First-principles data

r2SCAN+rVV10 predicts that Ag2HgGeSeS3 (Pmn2_1, #31) has an atomic volume of 23.4 A^3/atom.
HSE06+D3 gives HgCdTe2 (R3m) an atomic volume of 33.5 A^3/atom.
GGA-PBEsol predicts that Dy5Mg2 (I4/mmm, #139) has an atomic volume of 27.7 A^3/atom.
r2SCAN meta-GGA predicts that Sr2Ga2TaSbO10 (P-1, #2) has an atomic volume of 13.5 A^3/atom.
r2SCAN meta-GGA predicts that NaMgSb (P4/nmm, #129) has an atomic volume of 27.4 A^3/atom. When it is measured, the volume is 27.57 Å³/atom (diffraction).
r2SCAN+U+rVV10 predicts that Ba2TiOF6 (C2/m, #12) has an atomic volume of 14.6 A^3/atom. Experimentally, Ba2TiOF6 (Cc) has a volume of 15.49 Å³/atom (diffraction).
r2SCAN meta-GGA gives NbVB3 (Cmcm) an atomic volume of 9.2 A^3/atom.
r2SCAN meta-GGA predicts that TiPdGe (P-62m) has an atomic volume of 15.6 A^3/atom. As measured, it has a volume of 15.52 Å³/atom (293 K, diffraction).
r2SCAN+rVV10 gives SmBi3S6 (P21/m) an atomic volume of 25.4 A^3/atom.
r2SCAN meta-GGA predicts that TlCuMnS2 (I-4m2, #119) has an atomic volume of 20.6 A^3/atom.
r2SCAN meta-GGA predicts that PbCu2CdSeS3 (Cm, #8) has an atomic volume of 22.9 A^3/atom.
r2SCAN meta-GGA predicts that Nb4MoSe2S2 (C2/m, #12) has an atomic volume of 17.7 A^3/atom.